compound; symmetry; system; functional; remark; result; experimental value
FeCo7; Cmm2, No. 35; uniaxially strained by +2% along [010], zero transverse strain; DFT (PBE); -; "N(E) within ~0.2 eV of E_F 0.918 states/eV per atom; spin polarisation in the vicinity of the Fermi level -67.84 %; largest local magnetic moment (spin contribution) 2.589 μB; strain energy E_s 4.884 meV/atom; axial stress under uniaxial loading (tensile positive) 7.068 GPa"; -
BiScO3; R3c; -; MS2; -; calculated minimum direct band gap 3.257 eV; -
Ir2Ni2SiGe3; Pm, No. 6; (001) in-plane biaxial strain of +3%, no out-of-plane cell relaxation; DFT (PBE); -; N(E) within ~0.2 eV of E_F 0.317 states/eV per atom; -
beta-diantimony tritelluride; C2/m, No. 12; -; PET-OMat-S+D3(BJ) (machine-learned potential); -; mean atomic volume 31 Å³/atom; Sb2Te3 (R-3m): volume 31.97 Å³/atom (302 K, diffraction)
AgLiCl2; R-3m, No. 166; -; HSE06@PBE; -; calculated minimum direct band gap 4.582 eV; -
Mg4GeSiO8; P3m1, No. 156; +0.8% axial strain in the [0001] direction; DFT (PBEsol); -; conduction-band effective mass 0.41 m0; -
CaSrSn2Se6; Fm-3m, No. 225; -; DFT (r2SCAN); -; mean atomic volume 29 Å³/atom; -
Al2TaNbO8; Cm, No. 8; -; PW91; doubtful: it includes the strain energy of another functional's geometry; formation enthalpy -3.0 eV/atom; -
CsPbBr2Cl; P4/mmm; -; GW (G0W0@PBE); -; calculated E_gap 2.3 eV; CsPbBr2Cl (phase not stated): band gap 2.57 eV (polycrystal)
diantimony trisulfide; Pnma, No. 62; uniaxially strained by +1.5% along [010], zero transverse strain; CHGNet 0.3.0+D3(BJ) (machine-learned potential); -; lowest zone-centre optic mode frequency (negative when imaginary) -36.52 1/cm; -
BaNCSCl; P21/m; +3% uniaxial strain along [010]; DFT (PBE); -; "d_max from Ba to its first coordination shell 3.688 Å; strain averaged over the two transverse directions -1.205 %"; -
beta-cadmium indium selenide; I-4, No. 82; -; DFT (PBEsol); -; "D_calc 5.575 g/cc; average nearest-neighbor distance ⟨d_NN⟩ 2.605 Å; cell length a 5.831 Å; unit-cell edge length c 11.53 Å; Cd-site bond length averaged over the 4 nearest neighbours 2.638 Å"; density 5.54 g/cm³ (β), a = 5.81, c = 11.62 Å (β)
Cs2Rb2Cl3Br; P4mm, No. 99; (100) in-plane biaxial strain of +1.6%, no out-of-plane cell relaxation; B3LYP; -; calculated minimum direct band gap 6.023 eV; -
TiW; Cmmm, No. 65; -; DFT (PBE); -; lowest zone-centre optic mode frequency (negative when imaginary) 147.6 1/cm; -
cubic lanthanum dihydride; -; +0.75% axial strain in the [001] direction; DFT (PBE); -; "N(E) within ~0.2 eV of E_F 0.316 states/eV per atom; Fermi velocity averaged over the Fermi surface 5.155 10⁵ m/s; strain energy E_s 0.136 meV/atom; axial stress under uniaxial loading (tensile positive) 0.375 GPa"; -
ordered Ge0.5Sn0.5O2; P312, No. 149; -; LAK; -; conduction-band effective mass 0.44 m0; -